First-principles data

According to PBE+D3(BJ), a neutral S interstitial in TiSnS3Se [P3m1] (24-atom cell) has a largest displacement magnitude among host-lattice atoms of 0.336 Å. At the DFT-LDA level, Ni substituting for Fe in Fe2O3 [R-3c] (12.5% Ni) (remark: doubtful) shows a N(E) within ~0.4 eV of EF of 0.794 states/eV per atom, a spin polarization around the Fermi energy of -62.55 %, a total magnetization of the cell of 6 μ_B and a largest on-site spin moment of 0.956 μ_B. Experiment gives TaC (Fm-3m) a work function of 3.93 eV (298 K). At the GGA-PBEsol level, the (110) surface of rock-salt TaC [Fm-3m] (6.3 Å film) shows an E_vac − EF of 4.27 eV. According to PET-OMAD-S (machine-learned potential), AlIn3P2AsSb [Cm] has a V/N of 26.8 Å³ per atom. According to rev-vdW-DF2, I substituting for Se (next to 3 Ta) in TaWSe4 [P-6m2] (1 in 16) has a N(E) within ~0.4 eV of EF of 0.264 states/eV per atom. According to PET-OMat-S (machine-learned potential), monoclinic Cd₅SSe₂Te₂ [Cm, no. 8] has a K0 of 41 GPa. According to r²SCAN+rVV10, a nanosheet of monoclinic Ge₂BiSb₃Te₈ [Pm, no. 6] (number of layers: 2) (remark: doubtful) has an ionisation energy of 4.27 eV. Experiment gives bulk BaCd2As2 (P-3m1) a band gap of 0.73 eV (powder, photoluminescence). At the HSE06 hybrid DFT level, the (10-11) surface of CaAl2Si2-type BaCd2As2 [P-3m1] (3.5 Å film) shows a computed smallest direct gap of 1.553 eV. At the PBE+D3(BJ) level, a nanosheet of monoclinic Y₂C₂IBr [Cm, no. 8] (1L nanosheet) shows a N(E) within ~0.2 eV of EF of 0.296 states/eV per atom. According to GGA-PBE, a (100)-oriented monoclinic MgSiO₃ surface [C2/m, no. 12] (film 20.7 angstroms in thickness) (remark: doubtful: it includes the strain energy of another functional's geometry) has a surface formation energy of 0.84 J/m². At the GGA-PBE level, trigonal In₃Ga₃SbP₅ [P31m, no. 157] shows a directional harmonic mean hole mass ⟨1/mh*⟩⁻¹ of 0.173 mₑ. According to DFT-LDA, Mn2BiSbSe4I2 [Cm] has a CBM effective mass of 0.35 mₑ. At the PET-OMAD-S (machine-learned potential) level, a sheet of Si3AsP2 shows a mixing enthalpy ΔH_mix with respect to SiP and SiAs in the same 2D structure of 3.728 meV atom⁻¹. According to GGA-PBE, monoclinic Sn₄S₅TeSe₂ [Cm, no. 8] has a K0 of 34 GPa. Measurements on undoped GeO2 (rutile, P42/mnm) find a band gap of 4.68 eV (10 K, optical absorption). According to PBEsol+D3, a neutral Ge vacancy in GeO2 [P43212] (24-atom cell) has a computed maximum bandgap in the neighbourhood of the Fermi energy of 1.278 eV and a computed gap between the highest occupied and lowest unoccupied levels of 1.077 eV. According to HSE06 hybrid DFT, a nanosheet of In₃Al₂GaS₆ (remark: doubtful) has an ionisation energy of 7.30 eV. At the PBEsol+U level, a (0001)-oriented ilmenite NiTiO₃ surface [R3̄, no. 148] (film 4.6 angstroms in thickness) shows an ionisation energy of 2.67 eV. At the GGA-PBE level, HYO2 [Pmn21] shows a static εr of 13.0. According to BLYP, the (110) surface of CoCu3 [Pmmm] (4.1 Å film) has a N(E) within ~0.2 eV of EF of 0.973 states/eV per atom, a spin polarization around the Fermi energy of -67.51 % and a largest on-site spin moment of 1.694 μ_B. At the MACE-MPA-0 (machine-learned potential) level, a neutral hydrogen interstitial defect in trigonal TaNbN [P31m, no. 157] (27-atom host supercell, chemical potentials taken from the elemental phases) shows an E_form of -0.31 eV. According to GGA-PBE, a neutral selenium vacancy (site 5 of 5) in rhombohedral HfZr₄Se₁₀ [R3̄m, no. 166] (45-atom host supercell, chemical potentials taken from the elemental phases) (remark: doubtful: it includes the strain energy of another functional's geometry) has an E_form of 0.06 eV. At the optB88-vdW level, neutral antisite germanium on the silicon sublattice in monoclinic Ge₅Si [P2₁, no. 4] (24-atom supercell, Ge-rich conditions) (remark: doubtful: it includes the strain energy of another functional's geometry) shows an E_form of 0.20 eV. At the GGA-PBEsol level, a (010)-oriented orthorhombic MnCoP surface [Pnma, no. 62] (film 3.4 angstroms in thickness) shows an E_vac − EF of 4.61 eV. According to GGA-PBE, the (100) surface of KLaHf2O6 [I-42m] (11.4 Å film) has an E_vac − E_CBM of 1.85 eV. At the GGA-PBEsol level, aluminum replacing silicon in beta-Si₃N₄ (1 out of 12) (remark: doubtful: the moment doesn't fit the electron count, so bands are partly filled on this k-mesh) shows a total magnetization of the cell of 0.777 μ_B and a largest on-site spin moment of 0.129 μ_B. According to GGA-PBE, trigonal PbSbAsO₆ [P312, no. 149] has a longitudinal wave speed cL in a polycrystal of 5.066 km s⁻¹, a speed of sound (shear waves, polycrystal) of 2.708 km s⁻¹ and a Debye temperature from elastic wave velocities of 371.5 K. At the GGA-PBE level, orthorhombic CaMgF₄ [Cmmm, no. 65] shows a unit-cell parameter a of 6.981 Å, a b of 7.133 Å, a c of 3.329 Å, a density ρ of 2.812 g/cm3, a mean NN distance of 2.066 Å and a separation of the closest pair of atoms of 1.984 Å. When MoS2 (2H monolayer, P63/mmc) is measured, the ionisation energy is 6.02 eV (monolayer, UPS). According to DFT-LDA, a sheet of 3R-MoS2 [R3m] (3 layers) (remark: doubtful) has an ionisation energy of 5.49 eV. According to GGA-PBE, tetragonal In₂PN [P4̄m2, no. 115] has a K0 of 81 GPa. According to SevenNet-0 (machine-learned potential), monoclinic SnGe₃F₈ [C2, no. 5] has an arithmetic mean of the Voigt and Reuss shear moduli of 5.84 GPa, an E_VRH of 14.66 GPa, a highest Gamma-point phonon wavenumber of the calculated cell of 486.5 1/cm, a ΔE_mix vs. P41212 SnF₂ and P41212 GeF₂ of -9.663 meV atom⁻¹, a Poisson's ratio νH in the Hill approximation of 0.255 and a longitudinal wave speed cL in a polycrystal of 2.152 km s⁻¹. According to GGA-PBEsol, a (112̄0)-oriented rhombohedral PtAg₃Cu₄ surface [R3m, no. 160] (film 5.4 angstroms in thickness) has an E_vac − EF of 4.47 eV. According to RPBE, tetragonal SnSi₂ [I4₁/amd, no. 141] has a computed electronic band gap of 0.15 eV.